Simulation summary

crystal & space group & case & functional & remark & result & experiment \\
\hline
BiSbO4 & Cmmm & - & GW (G₀W₀@PBE) & - & calculated smallest direct gap 3.047 eV & - \\
InGaAs2 & P63mc & at 2 GPa & GGA-PBEsol & - & density of states within about 0.2 eV of the Fermi level 0.279 states/eV per atom & - \\
rutile MnF2 & P42/mnm & - & MACE-MPA-0 (machine-learned potential) & - & volume 13.9 Å³ per atom & volume = 13.11 Å³/atom (diffraction) \\
Cd6SeSTe4 & P3, #143 & +1.2% axial strain in the [1-100] direction & r²SCAN & - & volume 32.5 Å³ per atom & - \\
ordered Mg0.2Zn0.8Se0.6Te0.4 & R3m, #160 & - & GGA-PBEsol & - & volume 25.3 Å³ per atom & - \\
FeRhNiAl & Pmmm, #47 & in the FeRhPtAl lattice & r²SCAN & - & density of states within about 0.2 eV of the Fermi level 0.701 states/eV per atom; mean Fermi velocity 3.056 10⁵ m/s; spin polarisation near the Fermi level -59.49 %; largest spin moment on one atom 3.255 μB & - \\
Al2NP & P3m1, #156 & - & PET-OMat-S (machine-learned potential) & - & volume 15.2 Å³ per atom & - \\
CuTaS3 & Pnma, #62 & - & GGA-PBEsol & - & calculated band gap 0.33 eV & optical gap = 1.0 eV (roughly, at an unstated temperature, by diffuse reflectance, on a powder) \\
ordered W0.5Mo0.5O3 & P4/mmm, #123 & P4/mmm ordered phase, 33% dissimilar pairs & PET-MAD-S 1.6 (machine-learned potential) & - & volume 13.6 Å³ per atom & - \\
AuCuHg2Si2 & F222 & at 10 GPa & GGA-PBEsol & - & density of states within about 0.2 eV of the Fermi level 0.338 states/eV per atom & - \\
GaAlNAs & Pmc21 & - & GGA-PBE & doubtful: it includes the strain energy of another functional's geometry & energy relative to the Pm order -18.59 meV/atom & - \\
HfSiO4 & P63mc & - & r²SCAN & - & density 3.263 g/cm³; mean distance to the nearest neighbour 1.671 Å; lattice constant a 5.802 Å; lattice constant c 9.446 Å; mean distance from the Hf site to its 4 nearest neighbours 1.931 Å & HfSiO4 (hafnon, zircon type, I41/amd): density = 7 g/cm³ \\